Computed values

We ran GGA-PBEsol on Al2CaSrO5 (space group Cm, monoclinic) and found that its volume is 12 Å³/atom.
When Ge3Si2C (space group P3m1, trigonal) ([0001] axis strained uniaxially by -3%) is calculated with GGA-PBEsol, the volume is 18 Å³/atom.
When Cd3SSe2 (space group P3m1, trigonal) ([0001] axis strained uniaxially by +3.6%) is calculated with GGA-PBEsol, the volume is 27 Å³/atom.
We ran GGA-PBEsol on ordered Mg0.6Hg0.4Se (space group I-4m2, tetragonal) and found that its volume is 27 Å³/atom.
When IrNbGe (space group P-42m, tetragonal) is calculated with PET-OMat-S (machine-learned potential), the volume is 19 Å³/atom. Experimentally, IrNbGe (Pnma) has a volume of 15.52 Å³/atom (diffraction).
We ran GGA-PBEsol on Hg2SnSiP4 (space group Fmm2) and found that its volume is 23 Å³/atom.
When Cu2ZnGeSTe3 (space group Cm) (-2.4% biaxial strain in the (001) plane) is calculated with GGA-PBEsol, the volume is 24 Å³/atom.
We ran BEEF-vdW on C2H6N4Se2 (space group P21/c) (at 1.5 GPa) and found that its volume is 12 Å³/atom.